Simulation summary

[PBE+D3(BJ)] LuPO4 (lutetium(III) phosphate) [P6222] (remark: doubtful: it includes the strain energy of another functional's geometry): formation enthalpy = -2.92 eV atom⁻¹; vs experimental value: LuPO4 (I41/amd): formation enthalpy -3.378 eV/atom (powder, 298.15 K, oxide-melt solution calorimetry)